Calculated properties

DFT-r2SCAN gives sulvanite-type copper niobium selenide an electron effective mass of 1.07 electron masses.
DFT (LDA) gives cubic HfPt$_{2}$Sn [Fm$\bar{3}$m] a formation energy of -0.76 eV per atom.
RPBE gives NiAs-type scandium monotelluride [P6$_{3}$/mmc] a volume of 26.4 Å³ per atom.
PET-OMat-S (machine-learned potential) predicts that trigonal PdCuSn$_{2}$ [P$\bar{3}$m1] has a volume of 20.0 Å³ per atom.
HSE06@PBE predicts that hexagonal KAs$_{4}$O$_{6}$Br [P6/mmm] has a computed smallest direct gap of 4.489 eV.
DFT-PBEsol predicts that trigonal AuAg$_{2}$In [P$\bar{3}$m1] has a lattice constant a of 3.019 Å, a lattice constant c of 9.232 Å, a density of 12.02 g/cm³ and a mean distance to the nearest neighbour of 2.867 Å.
PET-OMAD-S (machine-learned potential) gives monoclinic ordered Cd$_{0.25}$Zn$_{0.75}$O [Cm] (remark: without LO-TO splitting) a highest zone-center phonon of 527 cm⁻¹.
DFT-PBE predicts that W2RuCu [I4/mmm] has a density of states within about 0.2 eV of the Fermi level of 0.847 states/eV per atom and a mean Fermi velocity of 3.309 10⁵ m/s.
revTPSS predicts that LiPdIn2 [Fm-3m] has a density of states within about 0.2 eV of the Fermi level of 0.250 states/eV per atom and a mean Fermi velocity of 10.85 10⁵ m/s.
DFT-PBEsol gives rhombohedral ordered Sc$_{0.5}$In$_{0.5}$N [R3m] an elastic constant C33 of 228.2 GPa, an elastic constant C44 of 35.12 GPa, a Poisson's ratio (Hill average) of 0.354, a longitudinal speed of sound in a polycrystal of 6.211 km/s, a transverse speed of sound in a polycrystal of 2.954 km/s and an elastic Debye temperature of 402.7 K.
DFT-PBEsol gives rhombohedral NaTiS$_{2}$ (sodium titanium disulfide) [R$\bar{3}$m] a bulk modulus of 67 GPa.
DFT-PBEsol gives CoPtAgAl3 [P4mm] a formation energy of -0.54 eV per atom.
DFT (LDA) predicts that TiNi2Sn [Fm-3m] has a density of states within about 0.2 eV of the Fermi level of 0.624 states/eV per atom and a mean Fermi velocity of 3.210 10⁵ m/s.
DFT-r2SCAN gives B2 W$_{0.5}$Mo$_{0.5}$ [Pm$\bar{3}$m] a phonon-limited resistivity at 300 K of 6.2 μΩ cm.
DFT-r2SCAN predicts that Sr [Fm-3m] has a volume of 56.7 Å³ per atom. When Sr (Fm-3m) is measured, the volume is 56.32 Å³/atom (diffraction).
DFT-PBEsol gives orthorhombic AlCu$_{3}$ [Pmmm] a phonon-limited resistivity at 300 K of 3.9 μΩ cm.